Computed values

* Mg24LuEu4 (I-43m): PBE+U volume 26.1 Å³ per atom
* ZrTiO4 (P21/m), at 9 GPa: CHGNet 0.3.0 (machine-learned potential) volume 10.6 Å³ per atom
* cubic RuSi (#216): PBE volume 18.8 Å³ per atom
* orthorhombic ordered TaSi0.75Ge0.25 (#47): PBEsol volume 15.6 Å³ per atom
* rock-salt GaP: PBE volume 17.5 Å³ per atom [lab value: GaP (F-43m): volume = 20.24 Å³/atom (diffraction)]
* alpha-quartz GeO2 (#154): PBEsol volume 13.6 Å³ per atom [lab value: volume = 13.53 Å³/atom (diffraction)]
* rhombohedral MoSeTe (#160), biaxially strained by +2% in the (0001) plane: PET-OMat-S+D3(BJ) (machine-learned potential) volume 22.5 Å³ per atom
* rhombohedral ordered PbS0.5Se0.5 (#166): PET-MAD-S 1.6 (machine-learned potential) volume 28.1 Å³ per atom
* Ba3Cu3SiGe2 (R32): SevenNet-0 (machine-learned potential) volume 26.6 Å³ per atom
* cubic NiFeO2 (#227): PBE (remark: not the ground state) volume 9.5 Å³ per atom
* half-Heusler SnInLi: PBE volume 26.8 Å³ per atom [lab value: volume = 24.80 Å³/atom (diffraction)]
* rhombohedral AlGaPAs (#160): LDA volume 21.0 Å³ per atom
* Ruddlesden-Popper ZrBa2O4 (#139): PBE volume 17.3 Å³ per atom [lab value: volume = 17.16 Å³/atom (diffraction)]
* orthorhombic LaPO4 (#63): PBE volume 12.1 Å³ per atom [lab value: LaPO4 (P21/c): volume = 12.79 Å³/atom (diffraction)]
* trigonal Mn2ScSb2 (#164), biaxially strained by -1.2% in the (0001) plane: MACE-MPA-0 (machine-learned potential) volume 21.8 Å³ per atom
* orthorhombic PHF2 (#19), biaxially strained by -0.75% in the (001) plane: vdW-DF-cx volume 11.7 Å³ per atom
* beta1-ZnPd: PBEsol volume 13.7 Å³ per atom [lab value: volume = 14.06 Å³/atom (diffraction)]
* tetragonal Ti4O5 (#87), pressurized to 6 GPa: PW91 volume 9.9 Å³ per atom
* PbSnTe2 (Pmma): optB88-vdW volume 35.3 Å³ per atom
* orthorhombic Co8WNbTi2 (#25), biaxially strained by -1% in the (010) plane: PBEsol volume 11.7 Å³ per atom
* rhombohedral Hg6Se5Te (#146): PET-OMAD-S (machine-learned potential) volume 29.7 Å³ per atom
* TiSi2 (Fm-3m): PBE volume 17.6 Å³ per atom [lab value: TiSi2 (Fddd): volume = 14.14 Å³/atom (diffraction)]
* trigonal Al2Ti8C3N3 (#164): MACE-MPA-0 (machine-learned potential) volume 11.7 Å³ per atom
* ReO3-type ScF3: BLYP volume 17.0 Å³ per atom [lab value: volume = 16.15 Å³/atom (300 K, diffraction)]